DFT results

At the DFT (r2SCAN) level, tetragonal Cd5Sn3 intermetallic in P4/mmm shows a volume per atom of 24.1 Å³ per atom.
According to DFT (r2SCAN), Rh3Pt4 in Immm (+1.2% uniaxial strain along [001]) has a volume per atom of 14.7 Å³ per atom.
At the r2SCAN+rVV10 level, C14H14N4O6 in P-1 (+1.5% uniaxial strain along [100]) shows a volume per atom of 8.6 Å³ per atom. When unstrained C14H14N4O6 (P-1) is measured, the volume is 9.09 Å³/atom (100 K, diffraction).
According to DFT (PBEsol), orthorhombic RhSn intermetallic in Pnma ((100) biaxial strain, ε = -2.4%) has a volume per atom of 17.9 Å³ per atom. Measurements on unstrained RhSn (P213) find a volume of 16.90 Å³/atom (diffraction).
According to DFT (PBEsol), orthorhombic TaRhGa intermetallic in Pnma has a volume per atom of 15.2 Å³ per atom.
According to non-SCC DFTB (tight binding), orthorhombic tridymite (silica) in C222_1 ((010) biaxial strain, ε = +1.6%) has a volume per atom of 14.3 Å³ per atom. As measured, unstrained SiO2 (C2221) has a volume of 15.08 Å³/atom (diffraction).
At the DFT (PBEsol) level, ScTa2Ga4 in I4/mmm (+0.75% biaxial strain in the (001) plane) shows a volume per atom of 17.1 Å³ per atom.
According to DFT (LDA), cubic Ni3Ge (nickel germanide) in Fm-3m has a volume per atom of 10.7 Å³ per atom.
At the DFT (PBEsol) level, TaNbRu2Co4 in Pmm2 shows a volume per atom of 12.5 Å³ per atom.
At the MACE-MPA-0+D3(BJ) (machine-learned potential) level, orthorhombic CdHg3Se3Te in Amm2 shows a volume per atom of 30.9 Å³ per atom.
At the DFT (PBEsol) level, MnTiH6 in R-3m shows a volume per atom of 5.8 Å³ per atom.
According to PET-OMat-S (machine-learned potential), orthorhombic CaHfN2 (calcium hafnium nitride) in Imma (P-1 ordering) has a volume per atom of 13.0 Å³ per atom.
At the GFN1-xTB (tight binding) level, tetragonal ordered AlAs0.75Sb0.25 in P-4m2 shows a volume per atom of 22.5 Å³ per atom.
According to DFT (PBEsol), Al4ZrGeS10 in Amm2 (-1% biaxial strain in the (100) plane) has a volume per atom of 20.2 Å³ per atom.
At the HSE12s+SOC level, tetragonal Y3Ru2Sn intermetallic in P4/mmm shows a volume per atom of 21.6 Å³ per atom.
At the DFT (PBEsol) level, CoNi12Ag3 in P4/mmm shows a volume per atom of 11.5 Å³ per atom.
At the DFT (PBEsol) level, tetragonal Ta2FeIr2CoAl2 in P-4m2 shows a volume per atom of 14.0 Å³ per atom.
According to DFT (r2SCAN), NpIr2 in Fd-3m has a volume per atom of 18.1 Å³ per atom. As measured, it has a volume of 17.64 Å³/atom (diffraction).
At the DFT (r2SCAN) level, monoclinic indium(I) sulfide in C2/m shows a volume per atom of 26.1 Å³ per atom.
At the mBEEF level, trigonal ordered Al0.25Ga0.75P in P3m1 shows a volume per atom of 20.4 Å³ per atom.
At the DFT (PBEsol) level, tetragonal Co4Cu5 intermetallic in I4/mmm shows a volume per atom of 10.9 Å³ per atom.
At the MACE-MPA-0 (machine-learned potential) level, Hf4CrCN4 in I4mm shows a volume per atom of 11.3 Å³ per atom.
According to Stillinger-Weber (force field), monoclinic Zn4S2SeTe in C2 has a volume per atom of 22.8 Å³ per atom.
At the SevenNet-l3i5 (machine-learned potential) level, Be2CuAlTe4 in I-42m shows a volume per atom of 25.7 Å³ per atom.
According to BLYP, hexagonal CdMoN2 (cadmium molybdenum nitride) in P6_3mc has a volume per atom of 12.9 Å³ per atom.
According to DFT (r2SCAN), orthorhombic TaMoRh8 intermetallic in Cmmm ((001) biaxial strain, ε = -2%) has a volume per atom of 14.0 Å³ per atom.
According to DFT (r2SCAN), orthorhombic Fe2Pd3Pt2Ni intermetallic in Pmm2 has a volume per atom of 13.9 Å³ per atom.
According to DFT (r2SCAN), MgGeAl2In2Te8 in Cm has a volume per atom of 31.1 Å³ per atom.
At the DFT (r2SCAN) level, CdO in Pm-3m (at 3 GPa) shows a volume per atom of 12.0 Å³ per atom. Measurements on CdO (Fm-3m) at ambient pressure find a volume of 12.94 Å³/atom (diffraction).
According to DFT (r2SCAN), cubic PtZn7 intermetallic in Fm-3m ((110) biaxial strain, ε = +0.5%) (remark: doubtful: the k-mesh, or the interpolation on it, may be too coarse) has a volume per atom of 14.1 Å³ per atom.
At the DFT (LDA) level, hexagonal Ti4HfSiN2 in P-6m2 shows a volume per atom of 12.9 Å³ per atom.
At the optB88-vdW level, cubic LiPd2Zn intermetallic in Fm-3m shows a volume per atom of 13.8 Å³ per atom.